DFT results

Sc2OSe (space group P4/mmm) | DFT-PBE | V/N 17.2 Å3/atom
Sr2CaMoO6 (space group P21/c) | r²SCANh | V/N 13.7 Å3/atom; vs experimental value: volume 13.79 Å³/atom (diffraction)
Cs2OsCdH6 (space group Fm-3m) | DFT (r2SCAN) | V/N 19.3 Å3/atom
Co2O3 (space group R-3c) | PBE+U | V/N 8.7 Å3/atom